{"formula": "aluminum antimonide", "case": "applied [110]–[001] shear of +0.75%", "xc": "r2SCAN", "frequency of the lowest Γ-point optical mode (negative values denote imaginary frequencies) [cm-1]": 313.2}
{"formula": "rhombohedral lithium indium sulfide", "sg": "R-3m, #166", "xc": "r2SCAN", "enthalpy of formation [eV per atom]": -1.11}
{"formula": "monoclinic Sc4TiVNi6", "sg": "C2/m, #12", "case": "at 15 GPa", "xc": "PBEsol", "electronic density of states near the Fermi level (within about 0.4 eV) [states/eV per atom]": 0.867}
{"formula": "HfPd3", "sg": "Pm-3m", "xc": "r²SCAN+rVV10", "V/N [Å³ per atom]": 15.6, "expt.": "HfPd3 (P63/mmc): volume = 15.57 Å³/atom (diffraction)"}
{"formula": "rhombohedral Y3ScO6", "sg": "R-3, #148", "case": "uniaxially strained by +2% along [11-20]", "xc": "PBEsol", "static dielectric constant": 14.2}
{"formula": "trigonal LaYGa2Si2", "sg": "P-3m1, #164", "xc": "HSEsol", "electronic density of states near the Fermi level (within about 0.2 eV) [states/eV per atom]": 0.143}
{"formula": "cuprite copper(I) oxide", "case": "under biaxial strain of +1% in the (110) plane", "xc": "HSE06", "computed Eg^dir [eV]": 2.027, "expt.": "unstrained Cu2O (Pn-3m): band gap = 2.1 eV (direct)"}
{"formula": "SrPtGe2Si", "sg": "I4mm", "xc": "PBEsol", "bulk modulus [GPa]": 96}
{"formula": "tetragonal CaYRh2", "sg": "P4/mmm, #123", "xc": "r²SCAN+SOC", "remark": "doubtful: it includes the strain energy of another functional's geometry", "enthalpy of formation [eV per atom]": -0.64}
{"formula": "tetragonal Ca2CuNiGe2", "sg": "P-4m2, #115", "xc": "MS-B86bl", "enthalpy of formation [eV per atom]": -0.47}
{"formula": "orthorhombic CdCu2O3", "sg": "Pmmn, #59", "xc": "SCAN", "electronic density of states near the Fermi level (within about 0.4 eV) [states/eV per atom]": 0.282}
{"formula": "orthorhombic MnCoNi4", "sg": "Pmm2, #25", "case": "at 10 GPa", "xc": "r2SCAN", "remark": "without LO-TO splitting", "highest Γ-point phonon frequency [cm-1]": 305}
{"formula": "Sn3Pb2Si3", "sg": "Amm2", "xc": "LDA", "computed band gap [eV]": 0.00}
{"formula": "tetragonal Zn4Si", "sg": "I-42m, #121", "case": "in the unit cell of Au4Si", "xc": "r²SCAN+D3(BJ)", "electronic density of states near the Fermi level (within about 0.2 eV) [states/eV per atom]": 0.329}
{"formula": "tetragonal KNa3O2", "sg": "P-4m2, #115", "xc": "PBEsol", "remark": "without LO-TO splitting", "highest Γ-point phonon frequency [cm-1]": 335}
{"formula": "tetragonal La2Hf2O5Se2", "sg": "I4/mmm, #139", "xc": "vdW-DF-C09", "remark": "doubtful: it includes the strain energy of another functional's geometry", "enthalpy of formation [eV per atom]": -3.29}
{"formula": "tetragonal VCoGa2", "sg": "P4/mmm, #123", "xc": "HISS", "remark": "without LO-TO splitting", "highest Γ-point phonon frequency [cm-1]": 299}
{"formula": "rhombohedral ScBiAl2O6", "sg": "R3, #146", "xc": "PBEsol", "static dielectric constant": 27.8}
{"formula": "tetragonal AgInGa4S4Se4", "sg": "P-42m, #111", "xc": "optB88-vdW", "enthalpy of formation [eV per atom]": -0.61}
{"formula": "monoclinic Rb4AuHCl2", "sg": "P2/m, #10", "case": "in the unit cell of Cs4AuHCl2", "xc": "HSE06", "⟨dNN⟩ [Å]": 3.481, "average of the 6 shortest interatomic distances from the Rb site [Å]": 3.523}
{"formula": "cubic W2CrFe", "sg": "Fm-3m, #225", "xc": "HSE06", "stiffness matrix element C44 [GPa]": 130.4, "largest atomic spin magnetic moment [Bohr magnetons]": 2.897, "νH": 0.286, "longitudinal wave velocity of the polycrystalline aggregate [km s⁻¹]": 5.215, "isotropic aggregate VS [km s⁻¹]": 2.855, "Debye temperature from elastic wave velocities [K]": 394.2}
{"formula": "orthorhombic HfZr3C2N2", "sg": "Cmmm, #65", "xc": "r²SCAN+SOC", "electronic density of states near the Fermi level (within about 0.2 eV) [states/eV per atom]": 0.248}
{"formula": "AgH4MoNO4", "sg": "I-4", "xc": "r²SCAN+D3(BJ)", "remark": "doubtful", "harmonic mean of the directional hole effective masses [m0]": 6.552}
{"formula": "triclinic SiGeO4", "sg": "P1, #1", "xc": "LDA", "computed band gap [eV]": 4.53}